First-principles data

We ran DFT (PBEsol) on the (001) surface of bcc Fe [Im-3m] (7.2 Å film) (remark: doubtful) and found that its electronic DOS in a window of about ±0.2 eV centered on the Fermi energy is 1.112 states/eV per atom.

We ran DFT (PBEsol) on ordered Hf0.5Zr0.5C [R-3m] and found that its unit cell dimension a is 3.280 Å, its lattice parameter c is 16.07 Å, its density ρ is 9.776 g/cm3, its mean NN distance is 2.313 Å and its smallest interatomic separation is 2.308 Å.

When the neutral Cd self-interstitial in ordered Cd0.5Hg0.5S0.5Se0.5 [R3m] (28-atom cell) is calculated with DFT (PBE), the maximum host-atom displacement Δr_max is 3.051 Å.

In the lab, BN (hexagonal (layered), P63/mmc) shows a smallest direct gap of 6.42 eV (film, 300 K, photocurrent excitation spectroscopy). We ran HSE06 hybrid DFT on a sheet of r-BN [R3m] (3 layers) and found that its computed direct gap Eg,dir is 5.788 eV.

We ran HSE06 hybrid DFT on the Al5P3N2(11-20) surface [R3m] (3.6 Å film) and found that its computed direct gap Eg,dir is 2.838 eV.

We ran PET-OMAD-S (machine-learned potential) on the (111) surface of L12 AuAg3 [Pm-3m] (9.6 Å film) and found that its surface energy γ is 1.0 J/m².

Experiment gives MoO3 (Pnma) an ionisation energy of 9.5 eV. When an isolated sheet of molybdic anhydride-II [P21/m] (2 layers) is calculated with WC, the ionisation energy is 8.5 eV.

When a neutral vacancy on the Te sublattice (site 1 of 3) in ordered Sn0.25Ge0.75Te [Cm] (24-atom cell, from the pure elements) is calculated with PET-MAD-S 1.6 (machine-learned potential), the defect formation energy is 1.8 eV.

When In2BAs3 [Imm2] is calculated with RPBE, the electronic DOS in a window of about ±0.2 eV centered on the Fermi energy is 0.024 states/eV per atom.

When Ga3SeS2 [C2/m] is calculated with PBE+D3(BJ), the average volume per atom is 23 Å³ per atom.

When the (010) surface of CdZnSe2 [Cm] (10.3 Å film) is calculated with HSE06 hybrid DFT, the ionisation energy is 6.3 eV.

We ran DFT (PBE) on a neutral Si vacancy (site 2 of 2) in MgZnSi2N4 [Pc] (32-atom cell) (remark: doubtful: the moment doesn't fit the electron count, so bands are partly filled on this k-mesh) and found that its net μ_spin per cell is 2.791 Bohr magnetons and its largest local magnetic moment (spin contribution) is 0.489 Bohr magnetons.

We ran DFT (PBE) on the (110) surface of γ-TiAl [P4/mmm] (12.0 Å film) and found that its surface energy γ is 1.6 J/m².

We ran DFT (PBEsol) on the (010) surface of SnGe4Te5 [Cm] (6.3 Å film) (remark: doubtful: the cell's symmetry or starting geometry may have kept it from a lower structure) and found that its CBM depth below vacuum is 4.3 eV.

Experimentally, AlN (P63mc) has a band gap of 6.02 eV (wurtzite, 298 K). When wurtzite aluminium nitride [P63mc] is calculated with HSE06@PBE, the computed widest DOS gap near the Fermi level EF is 5.549 eV and the computed highest occupied to lowest unoccupied eigenvalue gap is 5.549 eV.

When a neutral Se-on-W antisite defect (site 3 of 4) in ordered WS1.25Se0.75 [P3m1] (36-atom cell) is calculated with optB88-vdW, the computed highest occupied to lowest unoccupied eigenvalue gap is 0.000 eV.

We ran PW91 on magnesium tin nitride [P3m1] and found that its computed highest occupied to lowest unoccupied eigenvalue gap is 0.000 eV.

We ran DFT (PBE) on a Te atom occupying a S lattice site in B1 lead monosulfide (1 in 16) and found that its substitutional energy is 0.7 eV.

When ordered GaTe0.25Se0.75 [P3m1] is calculated with PBE+D3(BJ), the bulk modulus B is 30 GPa.

When a neutral Se-on-S antisite (site 1 of 3) in CdBe4S3Se2 [R3m] (40-atom cell, from the pure elements) is calculated with r2SCAN+D3(BJ)-ATM, the defect formation energy is 0.5 eV.

When Ta3Nb3W2 [Pmmm] is calculated with DFT (PBEsol), the electronic DOS in a window of about ±0.4 eV centered on the Fermi energy is 1.067 states/eV per atom and the mixing enthalpy with respect to Pmmm Ta3W5 and Pmmm Ta3Nb5 is 12.21 meV atom⁻¹.

When a sheet of Ge2RhVTe6 [R3] (1 layer) is calculated with DFT-LDA, the WF is 4.9 eV.

When the ordered PtGe0.5Si0.5(100) surface [Pmn21] (3.7 Å film) is calculated with optB88-vdW, the electronic DOS in a window of about ±0.2 eV centered on the Fermi energy is 0.487 states/eV per atom.

We ran r2SCAN+rVV10 on the (110) surface of ScInN2 [P4/mmm] (11.4 Å film) and found that its surface energy γ is 1.3 J/m².